SCAN run on tetragonal HfZrO₄ (P4̄m2, no. 115), ε = +3.6% along [001], all other strain components zero finished: theoretical E_g^dir = 5.016 eV
GLLB-SC run on GeP, atomically thin sheet finished: theoretical E_g^dir = 2.664 eV
PBE0 run on GeSi2 (P3m1) finished: theoretical E_g^dir = 2.471 eV
GW (G0W0@PBE) run on cubic AlAs finished: theoretical E_g^dir = 2.699 eV; vs observed: smallest direct gap = 3.03 eV (zincblende, 300 K, excitonic gap, photoluminescence)
SCAN run on zinc-blende BP (F4̄3m, no. 216) finished: theoretical E_g^dir = 3.791 eV; vs observed: BP (F-43m): smallest direct gap = 4.25 eV (film, photo- and electroreflectance)
DFT-PBE run on monoclinic HfTi₃O₈ (P2/m, no. 10), -0.5% (001) biaxial strain finished: theoretical E_g^dir = 1.940 eV
HSE06@PBE run on cubic perovskite LiBaF₃ finished: theoretical E_g^dir = 8.876 eV; vs observed: band gap = 9.8 eV
HSE06@PBE run on monoclinic SnSiO₄ (C2, no. 5), -2% [001] uniaxial strain finished: theoretical E_g^dir = 4.681 eV